DFT results

fct CoPt, uniaxial strain ε = -0.5% along [001] / DFT (PBEsol) / N(E) within ~0.2 eV of E_F 1.099 states/eV per atom / average Fermi velocity 3.837 10⁵ m/s / spin polarization near the Fermi level -62.02 % / largest atomic spin magnetic moment 1.832 μ_B / energy relative to the unstrained structure 0.341 meV atom⁻¹ / uniaxial stress σ (positive in tension) -1.186 GPa; vs expt.: CoPt (P4/mmm): ordered moment 1.7 μB (for Co, on a powder)
Cr3Sn (Pm-3n, No. 223) / DFT-LDA / ν_VRH 0.312 / speed of sound (longitudinal, polycrystalline) 6.431 km s⁻¹ / aggregate shear-wave velocity V_S 3.364 km s⁻¹ / Debye temperature from elastic constants 478.0 K
PtS2 (R-3m, No. 166), P = 8 GPa / evGW0@PBEsol / calculated minimum direct band gap 1.620 eV
Co2Ag3Al3 (P4/mmm, No. 123) / DFT (PBEsol) / net magnetic moment μ 0.1 μB per atom
alpha-AgGaO2 (R-3m, No. 166), uniaxial strain ε = -0.8% along [0001] / DFT-LDA / cell volume per atom 12 Å^3/atom; vs expt.: unstrained AgGaO2 (Pna21): volume 13.59 Å³/atom (293 K, diffraction)
ordered Zn0.75Hg0.25Se (Fmm2, No. 42), ordered, space group Aem2 / DFT (PBEsol) / cell volume per atom 24 Å^3/atom
Mg2CdHg4Te7 (R3m, No. 160) / r2SCAN meta-GGA / ΔE_f -0.5 eV per atom
TaNb4 (C2/m) / MACE-MPA-0 (machine-learned potential) (remark: without LO-TO splitting) / highest phonon wavenumber at q = 0 (without LO–TO splitting) 176 1/cm
MgMnMo2O8 (P2, No. 3) / r2SCAN meta-GGA / effective mass of electrons 1.43 mₑ
Pt2PdFe9 (P4/mmm, No. 123) / vdW-DF2 / net magnetic moment μ 1.9 μB per atom
Cd3Zn4Te7 (Cm, No. 8) / HSE06 hybrid DFT / Debye temperature from elastic constants 196.6 K
ordered ZrSe0.5S0.5 (Aem2, No. 39) / PET-OMat-S (machine-learned potential) / cell volume per atom 19 Å^3/atom